Calculated properties

compound, symmetry, system, experiment, theory, result
HfPtS4, -, "sheet, biaxial in-plane strain ε = +1.5%", -, HSE03, computed bandgap 1.5 eV
AlSb, -, ε_biax = +1% in the (001) plane, "unstrained AlSb (sphalerite, F-43m): band gap 1.6 eV (298 K)", PW91, computed bandgap 1.1 eV
zinc-blende SiGe, -, "+1.6% equibiaxial strain in (001), other strain components zero", -, HSE06@PBE, computed lowest direct band-gap energy E_dir 2.050 eV
NaCuB2Te4, "I422, tetragonal", -, -, DFT (PBEsol), formation energy per atom 0.2 eV atom⁻¹
CaZn2Sb2, "P-3m1, trigonal", -, volume 25.50 Å³/atom (diffraction), PET-OMAD-S (machine-learned potential), cell volume per atom 25 Å³/atom
zinc-blende GaN, "F-43m, cubic", -, "Knoop hardness 1830 kgf/mm² (zincblende); GaN (P63mc): longitudinal speed of sound 7.8 km/s (from the single-crystal elastic constants), transverse speed of sound 4.444 km/s (single crystal, average of measured single-crystal elastic constants), Debye temperature 600 K (298 K)", PET-OMAD-S (machine-learned potential), estimated Vickers hardness (empirical correlation) 15.12 GPa; longitudinal acoustic velocity (polycrystalline average) 7.159 km s⁻¹; S-wave velocity of the polycrystalline material 4.049 km s⁻¹; Debye temperature ΘD from the average sound velocity 596.0 K
HgCuO, "Cmme, orthorhombic", -, -, DFT (PBEsol), formation energy per atom -0.2 eV atom⁻¹
In2PSb, "R3m, rhombohedral", -, -, DFT (PBEsol), cell volume per atom 30 Å³/atom
BaCdF4, "P4/mmm, tetragonal", -, -, DFT (PBE), low-frequency dielectric constant 12
SrMg2Pb, "P4/mmm, tetragonal", -, -, LAK, formation energy per atom -0.1 eV atom⁻¹
SrMgOS, "R3m, rhombohedral", external pressure of 8 GPa, -, DFT (PBE), lattice parameter a 3.589 angstrom; cell length c 17.64 angstrom; density 4.050 g/cm³; mean nearest-neighbour distance 2.438 angstrom; minimum first-shell coordination distance d_min of Sr 2.469 angstrom; longest Sr bond length in the first coordination shell 2.469 angstrom
In3Ge, "Fm-3m, cubic", -, -, DFT (PBEsol), mean Fermi velocity ⟨vF⟩ 12.07 10⁵ m/s